1. Mn2SeTe (Pmmn): BLYP (remark: not the ground state) calculated band gap 0.0 eV; vs lab value: Mn2SeTe (alloy, P63mc): band gap 2.7 eV (film, UV-visible optical transmission)
2. Pb5HgS6 (C2/m), +0.8% isotropic strain within the (001) plane: r2SCAN meta-GGA calculated band gap 0.6 eV
3. Y5Mo2O12 (C2/m), -1.5% uniaxial strain parallel to [100]: DFT (PBEsol) calculated band gap 0.0 eV
4. Cu4Co3IrTe8 (R-3m): DFT (PBEsol) calculated band gap 0.0 eV
5. Mg5HgS4Se2 (P3m1): HSE06 hybrid DFT calculated band gap 2.3 eV
6. PdHgIn4 (P4/mmm): HSE12 calculated band gap 0.0 eV
7. S (R-3m), at 1.5 GPa: HSE06+D3(BJ) calculated band gap 0.0 eV; vs lab value: S (Fddd) at ambient pressure: band gap 2.5 eV
8. KFeAlH6 (P312): PBEsol+DMFT calculated band gap 1.2 eV